Calculated properties

Crystal  Space group  Theory  Shear modulus (isotropic average) [GPa]  Tensile modulus (isotropic) [GPa]  ν (polycrystalline)  Single-crystal elastic constant C11 [GPa]  Single-crystal elastic constant C12 [GPa]  Single-crystal elastic constant C13 [GPa]  experimental value
wurtzite GaN  -  optB88-vdW  105  263  0.248  327  114  79.6  shear modulus 120 GPa (isotropic average), Young's modulus 308 GPa (single crystal), Poisson's ratio 0.183 (298 K), C11 377 GPa (hexagonal, single crystal), C12 145 GPa (single crystal, 300 K), C13 106 GPa (single crystal, 300 K)
rock-salt EuSe  -  BEEF-vdW  29.3  69.8  0.191  98.2  7.3  7.3  C11 116 GPa (cubic, 77 K), C12 12 GPa (cubic, 77 K)
matlockite-type SrClF  #129  LAK  28.9  74.7  0.293  101  32.3  47.5  C11 93.8 GPa (ultrasonic and Brillouin scattering), C12 29.6 GPa (ultrasonic and Brillouin scattering)
CoP  #62  BLYP  87.9  221  0.258  277  102  95.4  -
L12 FeNi<sub>3</sub>  #221  RPBE  90.1  231  0.283  253  139  139  C11 246 GPa (298 K), C12 148 GPa (298 K)
CeB<sub>6</sub>  #221  revPBE+D3  124  301  0.213  504  10.4  10.4  C11 472 GPa (experiment of Nakamura et al. 1994), C12 16 GPa (single crystal, 200 K, ultrasonic)
bixbyite In2O3  Ia-3  PBE+D3  57.8  154  0.330  228  112  112  In2O3 (phase not stated): Young's modulus 160.03 GPa (film, 298 K, crystallised by plasma bombardment at -800 V bias, on glass, 30 nm indentation depth, nanoindentation)
matlockite-type BaClF  -  BEEF-vdW  17.6  45.4  0.293  62.9  19.2  27.9  C11 71.9 GPa (sound velocities), C12 28.2 GPa (sound velocities), C13 31.9 GPa (sound velocities)
antifluorite Mg2Ge  Fm-3m  BEEF-vdW  42.8  99.8  0.166  107  21.3  21.3  shear modulus 46.9 GPa (single crystal, isotropic average of measured single-crystal elastic constants), C11 117.9 GPa (sound velocities), C12 23 GPa (single crystal, 298 K, adiabatic)
NdB<sub>6</sub>  #221  B3LYP  109  271  0.243  465  31.4  31.4  C11 469 GPa (single crystal, 200 K, ultrasonic), C12 73 GPa (single crystal, 200 K, ultrasonic)
L12 ZrRh<sub>3</sub>  -  vdW-DF3-opt2  120  305  0.276  339  171  171  -
NbN  #225  vdW-DF-cx  137  362  0.318  736  129  129  shear modulus 165 GPa (Voigt average of elastic constants measured by neutron scattering), Young's modulus 360 GPa (cubic, 298 K), Poisson's ratio 0.26 (sound velocity), C11 608 GPa (295 K, neutron scattering), C12 134 GPa (295 K, neutron scattering)